lithium aluminium oxide (LiAlO2) [P6_3/mmc, no. 194] was studied in MS2, where its hole mass (harmonic mean over directions) equals 1.156 m_e.

Within PET-OMat-S+D3(BJ) (machine-learned potential), SO2 [Aea2] (+0.8% uniaxial strain along [100]) is found to have an energy relative to the unstrained cell of 0.047 meV/atom and a uniaxial stress, positive in tension of 0.106 GPa.

Within DFT (PBEsol), GaAlCuTe4 [P222, no. 16] is found to have a density of states within about 0.2 eV of the Fermi level of 0.485 states/eV per atom.

TaMnPd6 [P4/mmm] was studied in DFT (PBEsol), where its lowest optical phonon at the zone centre (negative if imaginary) equals 111.3 cm⁻¹.

LaRuCrSi2 [I-4m2] was studied in DFT (PBEsol), where its lowest optical phonon at the zone centre (negative if imaginary) equals 137.7 cm⁻¹.

ScCaRaPO6 [F-43m, no. 216] was studied in HSE06 hybrid DFT, where its calculated band gap equals 5.35 eV.

Within DFT (PBEsol), Al4P2AsSb [P3m1, no. 156] is found to have a bulk modulus of 72 GPa.

Within WC, GaCu2Mn [P4/mmm, no. 123] (remark: not the ground state) is found to have a density of states within about 0.2 eV of the Fermi level of 0.717 states/eV per atom, a mean Fermi velocity of 3.657 10⁵ m/s, a spin polarisation near the Fermi level of -40.37 % and a largest spin moment on one atom of 2.990 μB.

GaAlPd5Ag [I4mm, no. 107] (on the lattice of MgPd5AlGa) was studied in r2SCAN meta-GGA, where its density of states within about 0.2 eV of the Fermi level equals 0.360 states/eV per atom.

Mo4ZrHfO16 [C2/m, no. 12] (+2% uniaxial strain along [100]) was studied in DFT (PBEsol) (remark: doubtful), where its hole mass (harmonic mean over directions) equals 2.468 m_e.

Within HSE06 hybrid DFT, Ga3In3NP4As [P1, no. 1] (+0.75% biaxial strain in the (010) plane) is found to have a calculated smallest direct gap of 0.961 eV, an energy relative to the unstrained cell of 1.193 meV/atom and a mean in-plane stress, positive in tension of 1.183 GPa.

Pd4W [R-3m, no. 166] was studied in r2SCAN meta-GGA, where its elastic constant C33 equals 357.6 GPa, its elastic constant C44 equals 59.16 GPa, its Poisson's ratio (Hill average) equals 0.425, its longitudinal speed of sound in a polycrystal equals 4.330 km/s, its transverse speed of sound in a polycrystal equals 1.561 km/s and its elastic Debye temperature equals 213.8 K.

CoSmSi [P4/nmm, no. 129] (at 6 GPa) was studied in r2SCAN meta-GGA, where its density of states within about 0.2 eV of the Fermi level equals 1.494 states/eV per atom, its spin polarisation near the Fermi level equals 63.55 % and its largest spin moment on one atom equals 5.435 μB.

hexagonal La2O3 [P-3m1] (+1% biaxial strain in the (11-20) plane) was studied in PBE0@PBE, where its calculated band gap equals 6.42 eV. When unstrained La2O3 (P-3m1) is measured, the band gap is 6.0 eV.

TiNb5NiPt [Pmm2] (+0.75% biaxial strain in the (100) plane) was studied in DFT (PBEsol), where its calculated band gap equals 0.00 eV.

Within r2SCAN+D3(BJ), C4H20Cl6Ir2O6 [P-1, no. 2] (+3% uniaxial strain along [100], other dimensions held) (remark: doubtful) is found to have a hole mass (harmonic mean over directions) of 8.378 m_e.

monoclinic hafnium(IV) oxide (-0.75% biaxial strain in the (001) plane) was studied in DFT (PBEsol) (remark: without LO-TO splitting), where its highest zone-center phonon frequency equals 783 cm⁻¹. In the lab, unstrained HfO2 (monoclinic, P21/c) shows a highest zone-centre phonon of 774 cm⁻¹ (highest Raman-active mode, Raman spectroscopy).

Within r2SCAN meta-GGA, alpha-trilithium nitride is found to have a median energy of the optical transitions of 4.033 eV and an energy relative to the Pm-3m structure of -13.99 meV/atom.

Within MACE-MPA-0 (machine-learned potential), Mg6GeO8 [Fm-3m, no. 225] (-1.6% biaxial strain in the (001) plane) is found to have an energy relative to the unstrained cell of 4.350 meV/atom and a mean in-plane stress, positive in tension of -4.428 GPa.

Within rev-vdW-DF2, nickel thiogallate (NiGa2S4) [C2/m, no. 12] (-3% biaxial strain in the (001) plane) is found to have a volume of 18.6 Å³ per atom.

Within r2SCAN meta-GGA, Cu2Co5Cr [I4/mmm, no. 139] (remark: doubtful) is found to have an elastic constant C13 of 129.7 GPa, an elastic constant C33 of 252.1 GPa, an elastic constant C44 of 128.2 GPa, a largest spin moment on one atom of 2.971 μB and a Poisson's ratio (Hill average) of 0.367.

Within LDA+U, MnAg2SiS4 [I-42m, no. 121] (spins parallel) is found to have a largest spin moment on one atom of 4.447 μB.

Within HSE06 hybrid DFT, CrRbS2O8 [P-3, no. 147] is found to have a formation energy of -1.88 eV per atom.

Within PET-MAD-S 1.6 (machine-learned potential), PtMo [Pmma, no. 51] (+1% uniaxial strain along [100]) is found to have a volume of 15.2 Å³ per atom.

Within HSE06 hybrid DFT, InZn2Sb2 [Fmm2, no. 42] (remark: doubtful: it includes the strain energy of another functional's geometry) is found to have a formation energy of 0.00 eV per atom.

CdCo [P6/mmm, no. 191] (spins parallel) was studied in DFT-LDA, where its density of states within about 0.2 eV of the Fermi level equals 0.924 states/eV per atom, its spin polarisation near the Fermi level equals -59.13 % and its largest spin moment on one atom equals 1.349 μB.

alpha-zinc pyrovanadate was studied in PET-OMAD-S (machine-learned potential), where its volume equals 13.3 Å³ per atom. As measured, Zn2V2O7 (C2/m) has a volume of 12.71 Å³/atom (diffraction).

Within MS0, Sn3TiS7Te [P3m1, no. 156] (+2.4% uniaxial strain along [11-20]) (remark: doubtful: the average over energy may be far from the value at the Fermi level itself, and can even change the other way) is found to have a density of states within about 0.4 eV of the Fermi level of 0.273 states/eV per atom.

NiAs-type baria [P6_3/mmc, no. 194] (at 4 GPa) was studied in HSE06 hybrid DFT (remark: doubtful: two programs disagree under PBEsol), where its hole mass (harmonic mean over directions) equals 1.017 m_e.

Within DFT-LDA, RbF [R3m] is found to have a mean electron effective mass of 0.45 electron masses.

AlBi2TiO6 [R3, no. 146] was studied in rev-vdW-DF2, where its density of states within about 0.2 eV of the Fermi level equals 0.362 states/eV per atom.

Within MACE-MPA-0 (machine-learned potential), ZnCa3O [Pm-3m, no. 221] (remark: without LO-TO splitting) is found to have a highest zone-center phonon frequency of 244 cm⁻¹.